First-principles data

Calculations on orthorhombic SnGeSi$_2$O$_8$ (Pmmm, no. 47) with DFT (PBEsol) yield a calculated band gap of 2.29 eV.
Calculations on CrB (Cmcm) with DFT (LDA) yield a density of states within about 0.2 eV of the Fermi energy of 0.650 states/eV per atom and an average band velocity magnitude at E$_F$ of 3.493 10⁵ m/s.
With DFT (PBE), we obtain for rhombohedral RuCo$_2$Ni$_2$Si$_{10}$ (R-3m, no. 166) (biaxial ε$_∥$ = -2%, (0001) plane) an out-of-plane strain normal to (0001) of 1.279 %.
With LAK, we obtain for hexagonal DyFePd$_4$ (P-6m2, no. 187) (with the lattice vectors of DyFeNi$_4$) a total magnetic moment per atom of 1.39 μ_B/atom.
With DFT (PBE), we obtain for wurtzite BeO (P6$_3$mc, no. 186) a mean high-frequency relative permittivity of 3.095. In the lab, it shows an electronic permittivity of 3 (wurtzite).
With DFT (PBE), we obtain for tetragonal BaCuNiSb$_2$ (I-4m2, no. 119) a V/N of 23.8 Å³/atom.
With PET-MAD-S 1.6 (machine-learned potential), we obtain for orthorhombic BaSrF$_2$Cl$_2$ (Imma, no. 74) a V/N of 21.8 Å³/atom.
Calculations on orthorhombic HgSiN$_2$ (Pna2$_1$, no. 33) (under 2.5 GPa pressure) with DFT (PBE) yield a cell parameter a of 5.442 angstrom, a b lattice parameter of 6.778 angstrom, a lattice constant c of 5.379 angstrom, a mass density of 8.592 g/cm³ and an avg. NN distance r$_{NN}$ of 1.889 angstrom.
With vdW-DF2, we obtain for monoclinic PtVSe4 (No. 12) (remark: doubtful: it includes the strain energy of another functional's geometry) a formation energy per atom of -0.34 eV atom⁻¹.
With DFT (r2SCAN), we obtain for a two-dimensional (2D) nanosheet of Pt$_2$SSe$_3$ (under an in-plane biaxial strain of +2%) (remark: doubtful) an EA of 4.41 eV.
Calculations on rhombohedral GeC (R3m, no. 160) with DFT (r2SCAN) yield a formation energy per atom of 0.31 eV atom⁻¹.
Calculations on Cd5S2SeTe2 (R3m) (-0.75% uniaxial strain along [0001]) with DFT (LDA) yield a V/N of 28.1 Å³/atom.
Calculations on hexagonal La$_2$O$_3$ (P6/mmm, no. 191) (starting from the P-62m structure) with HSE06@PBE yield a calculated direct band gap of 3.468 eV. In experiments on La2O3 (C-form, Ia-3), the optical gap is 5.6 eV (film, onset of strong absorption, UV absorption edge).
Calculations on trigonal GeSiCSn (P3m1, no. 156) with DFT (LDA) yield a density of states within about 0.2 eV of the Fermi energy of 0.214 states/eV per atom.
With DFT (PBE), we obtain for B2 NiAl (Pm-3m, no. 221) ((111) plane strained biaxially by +1.5%, remaining dimensions unchanged) an avg. NN distance r$_{NN}$ of 2.504 angstrom, a shortest Ni–neighbor distance in the first coordination shell of 2.504 angstrom and a longest center-to-vertex distance in the Ni coordination polyhedron of 2.538 angstrom.
Calculations on cubic Sr$_2$HfSnO$_6$ (Fm-3m, no. 225) with DFT (PBE) yield a V/N of 14.1 Å³/atom.
Calculations on Mg5Cd2O7 (C2/m) (-2% biaxial strain in the (001) plane) with hybrid DFT (HSE06) yield a calculated direct band gap of 4.229 eV.
With PBE+D3(BJ), we obtain for trigonal Cd$_2$HgZn$_3$Te$_6$ (P3m1, no. 156) (P3m1 ordering, 10% unlike pairs) (remark: doubtful: it includes the strain energy of another functional's geometry) a relative energy vs. the P3m1 ordering with 20% heteroatomic pairs of -0.288 meV per atom.
With DFT (r2SCAN), we obtain for tetragonal LaNbC$_2$ (P4/mmm, no. 123) a V/N of 15.0 Å³/atom.
Calculations on sinoite (Si$_2$N$_2$O) (biaxial ε$_∥$ = +3%, (001) plane) with DFT (LDA) (remark: without LO-TO splitting) yield a highest phonon wavenumber at q = 0 (without LO–TO splitting) of 1012 cm⁻¹.
Calculations on rock-salt LaP (Fm-3m, no. 225) with RPBE (remark: without LO-TO splitting) yield a highest phonon wavenumber at q = 0 (without LO–TO splitting) of 150 cm⁻¹.
Calculations on rhombohedral In$_5$BN$_6$ (R3, no. 146) with MACE-MPA-0 (machine-learned potential) yield a minimum optical phonon frequency ω$_{min}$ at the Γ point (imaginary modes negative) of 83.52 cm⁻¹.
With SevenNet-0 (machine-learned potential), we obtain for orthorhombic BaPbSn$_2$O$_6$ (Pmm2, no. 25) (biaxial ε$_∥$ = +2%, (100) plane) a V/N of 14.9 Å³/atom.
With DFT (PBEsol), we obtain for perovskite NaMgF$_3$ (Pnma, no. 62) (uniaxial strain ε = +4.5% along [100]) a cell parameter a of 5.742 angstrom, a b lattice parameter of 7.593 angstrom, a lattice constant c of 5.269 angstrom, a mass density of 3.016 g/cm³, an avg. NN distance r$_{NN}$ of 2.046 angstrom and a shortest Na–neighbor distance in the first coordination shell of 2.281 angstrom. Measurements on NaMgF3 (Pnma) find a = 5.484, b = 7.651, c = 5.345 Å (200 K, diffraction, on the paper's own axes). Measurements on unstrained NaMgF3 (neighborite, Pnma) find a density of 3.06 g/cm³ (calculated from lattice constants, X-ray cell).
With DFT (PBE), we obtain for trigonal PdAu$_2$In$_3$ (P3m1, no. 156) (remark: doubtful: it includes the strain energy of another functional's geometry) a formation energy per atom of -0.08 eV atom⁻¹.
With SevenNet-0 (machine-learned potential), we obtain for orthorhombic NbHfO4 (No. 65) an arithmetic mean of the Voigt and Reuss shear moduli of 61.36 GPa, a VRH-averaged elastic modulus E of 167.5 GPa, a total-energy difference E − E_R-3m of -75.14 meV per atom, a ν (Hill average) of 0.365, a polycrystalline longitudinal sound velocity of 6.262 km/s and a transverse sound velocity v$_t$ of the polycrystalline aggregate of 2.885 km/s.
With DFT (PBEsol), we obtain for cubic Ca$_3$NCl$_3$ (Pm-3m, no. 221) (under 1 GPa pressure) a cell parameter a of 5.290 angstrom, a mass density of 2.698 g/cm³, an avg. NN distance r$_{NN}$ of 2.645 angstrom, a shortest Ca–neighbor distance in the first coordination shell of 2.645 angstrom, a longest center-to-vertex distance in the Ca coordination polyhedron of 2.645 angstrom and a volumetric strain of -1.728 %.
Calculations on Ag5Pb2O6 (P-31m) (-1.5% biaxial strain in the (11-20) plane) with DFT (PBE) yield a density of states within about 0.4 eV of the Fermi energy of 0.115 states/eV per atom, a strain energy E$_s$ of 2.992 meV per atom and an average in-plane stress (tensile positive) of -1.883 GPa.
With WC, we obtain for Hf2SrBaO6 (Amm2) (+2% biaxial strain in the (001) plane, other dimensions held) a calculated band gap of 3.42 eV.
Calculations on monoclinic FeCl$_2$ (C2/m, no. 12) (uniaxial strain ε = +1% along [010]) with WC (remark: not the ground state; doubtful) yield a density of states within about 0.4 eV of the Fermi energy of 0.916 states/eV per atom.
Calculations on tetragonal MgSnO$_2$ (P4mm, no. 99) with SevenNet-l3i5 (machine-learned potential) (remark: doubtful: it includes the strain energy of another functional's geometry) yield a formation energy per atom of -1.75 eV atom⁻¹.
With MACE-MPA-0 (machine-learned potential), we obtain for Al3As2Sb (Imm2) (+2% uniaxial strain along [010], other dimensions held) a strain energy E$_s$ of 3.567 meV per atom and a σ$_{uniaxial}$ (tensile > 0) of 2.213 GPa.